Calculated properties

Compound & Symmetry & Case & Functional & Remark & Result & lab value \\
\hline
elemental selenium & Pm-3m, no. 221 & substitutional S dopant, 1/64 substitution & SCAN & - & density of states within about 0.4 eV of the Fermi level 0.495 states/eV per atom & - \\
InGa2AsSb2 & I-4m2, no. 119 & Cd-on-In substitution, 1/5 substitution & DFT (PBEsol) & doubtful & substitution energy 0.4 eV & - \\
ordered Sn0.4Ge0.6Se0.4Te0.6 & Cm, no. 8 & (010)-oriented surface, 4.2-Å-thick slab & DFT (PBEsol) & - & mean distance to the nearest neighbour 2.712 Å; distance between the film's outermost nuclei 2.382 Å; shortest distance between two atoms 2.560 Å & - \\
ZnTe & F-43m & (110) surface, 4.4 Å film & HSE06@PBE & - & calculated band gap 3.2 eV & bulk ZnTe (F-43m): band gap = 2.39 eV (2 K) \\
MgCuO3 & R-3, no. 148 & - & HSE06+D3(BJ)-ATM & doubtful & calculated gap between filled and empty levels 0.344 eV & - \\
Ta2TeS3 & - & sheet & PET-OMat-S (machine-learned potential) & doubtful: the cell and its end members may not have kept one structure & energy of mixing from TaS2 and TaTe2 as such sheets -7.738 meV/atom & - \\
Mg8S3O5 & C2, no. 5 & - & DFT-LDA & - & hole mass (harmonic mean over directions) 0.926 m_e; energy of mixing from MgO and MgS in the P42/mnm structure 142.7 meV/atom & - \\
SrIn2Ag & P4/mmm & - & DFT (PBEsol) & - & lattice constant a 3.528 Å; lattice constant c 7.914 Å; density 7.166 g/cm³; mean distance to the nearest neighbour 3.080 Å; mean distance from In to its 5 nearest neighbours 3.008 Å & - \\
Co3NiCu2 & C2/m & - & SevenNet-0 (machine-learned potential) & - & lowest optical phonon at the zone centre (negative if imaginary) 112.7 cm⁻¹ & - \\
GeCSi10 & P1, no. 1 & - & DFT (PBE) & - & lattice constant a 3.780 Å; lattice constant b 7.534 Å; lattice constant c 8.398 Å & - \\
ordered MgSi0.5Ge0.5O3 & R3, no. 146 & - & PBE+D3 & - & electron effective mass 0.43 electron masses & - \\
Al2CS & R3m, no. 160 & (11-20)-oriented surface, 13.8-Å-thick slab & DFT-LDA & - & electron affinity 4.0 eV & - \\
rutile germanium oxide & - & neutral O vacancy, in the germanium-rich limit, using a cell of 48 atoms & r2SCAN+D3(BJ) & - & formation energy 2.4 eV & - \\
ordered GaSe0.75S0.25 & P3m1, no. 156 & Te-on-Se substitution (site 2 of 3), 1/12 substitution & PET-OMat-S+D3(BJ) (machine-learned potential) & - & substitution energy 0.7 eV & - \\
ZrSn2S6 & - & P substituting for S (next to 1 Sn and 2 Zr) in a sheet, 5.56% P & DFT (r2SCAN) & - & height between the outermost atoms 3.137 Å; mean distance from the doped site to its 3 nearest neighbours 2.640 Å; change in area per atom -0.586 % & - \\
ordered Hf0.5Ti0.5C & R-3m, no. 166 & Nb-on-Hf substitution, with 25% niobium & DFT (r2SCAN) & - & lattice constant a 3.166 Å; lattice constant c 15.44 Å; mean distance from the doped site to its 6 nearest neighbours 2.244 Å; change in volume per atom -1.463 % & - \\
CuAu-type NiPt & - & (110)-oriented surface, 17.1-Å-thick slab & rev-vdW-DF2 & - & magnetic moment 0.5 μB per atom & - \\
YScAlN3 & P3m1 & (11-20) surface, 4.8 Å film & DFT (PBE) & - & electron affinity 2.5 eV & - \\
ZnWO4 & P2/c & - & DFT (PBE) & - & calculated band gap 2.8 eV & - \\
Mg3BN3 & P63/mmc & Si substituting for B, 1 in 8 & DFT-LDA & doubtful: the moment doesn't fit the electron count, so bands are partly filled on this k-mesh & net spin moment of the cell 0.778 μB; largest spin moment on one atom 0.366 μB & - \\
AgAlSSe & Cc, no. 9 & - & PET-MAD-S 1.6 (machine-learned potential) & - & volume 23 Å³ per atom & - \\
Pd6Te5Se & R32, no. 155 & - & AM05 & doubtful: it includes the strain energy of another functional's geometry & energy of mixing from PdSe and PdTe in the P63/mmc structure 6.691 meV/atom & - \\
ordered Sc0.8Al0.1In0.1N & P-1, no. 2 & - & DFT (PBE) & - & density 4.669 g/cm³; mean distance to the nearest neighbour 2.202 Å; lattice constant a 5.499 Å; lattice constant b 6.379 Å; lattice constant c 7.134 Å; mean distance from In to its 6 nearest neighbours 2.314 Å & - \\
CdBiO2Cl & P21/m, no. 11 & free-standing 2D crystal, 2L & PBE+D3(BJ) & - & ionization energy 7.1 eV & - \\